First-principles data

According to r2SCAN+U, MgNiGe2O6 in R3 has a bulk elastic modulus of 202 GPa.
According to r2SCAN meta-GGA, a (110)-oriented Cu₂GeSe₃ surface in Cc has a surface energy γ of 0.4 J/m^2.
At the r2SCAN meta-GGA level, Pm₄HgSe₃ in I4/mmm (remark: 4f levels left out) shows a theoretical E_gap of 0.0 eV.
Experiment gives Y (P63/mmc) a work function of 3.1 eV (photoelectric measurement). At the r2SCAN meta-GGA level, the (20-21) surface of hcp Y in P63/mmc shows a workfunction of 3.1 eV.
According to r2SCAN meta-GGA, an isolated Sn solute atom in Co₂₅Ni₄ in I-43m has a tin heat of solution of 0.04 eV, a solution energy of Sn at the solubility limit of 0.45 eV and a misfit volume of Sn of 7.7 Å^3.
At the r2SCAN meta-GGA level, Ca₂₄Ru₅MoO₃₆ in P-3 (remark: the magnetic order is undecided) shows a magnetic moment per atom of 0.0 μB/atom.
According to r2SCANh, Lu₈Bi₇SbO₃₂ in C2 has a density of 9.76 g cm⁻³ and a decomposition energy (negative if stable) of 11 meV atom⁻¹.
According to r2SCAN+rVV10, BaCuBi in P63/mmc has a density of 7.48 g cm⁻³, a decomposition energy (negative if stable) of 60 meV atom⁻¹, an E_coh of 3.63 eV per atom and a density of states at the Fermi level of 0.03 per eV per atom.
According to r2SCAN meta-GGA, a (10-11)-oriented NbCrSi surface in P-62m has a workfunction of 3.8 eV.
According to r2SCANh, Mg₁₅Zn₈GeSe₁₆S₈ in P1 has a magnetic moment per atom of 0.0 μB/atom.
When FeAsO4 (P21/c) is measured, the formation enthalpy is -899 kJ/mol (298.15 K, calorimetry). According to r2SCAN+U, FeAsO₄ in Pnma has an enthalpy of formation of -1.5 eV per atom.
According to r2SCAN meta-GGA, the (130) surface of Zr3P in P42/n has a workfunction of 3.4 eV.
At the r2SCAN meta-GGA level, LaSnBi in Cmcm shows a theoretical E_gap of 0.0 eV.
At the B3LYP level, Cu₈CdZn₁₅Al₈S₃₂ in I-4 shows an enthalpy of formation of -1.1 eV per atom.
According to HSE06, as a correction to r2SCAN, a (001)-oriented NaCuTe surface in P4/nmm has an ionisation energy calculated with HSE06 of 3.35 eV and an EA (HSE06) of 1.71 eV.
At the r2SCAN meta-GGA level, CuZn₈Ta₁₅N₃₂ in C2 shows a density of 9.39 g cm⁻³, a decomposition energy (negative if stable) of 110 meV atom⁻¹ and an E_coh of 6.00 eV per atom.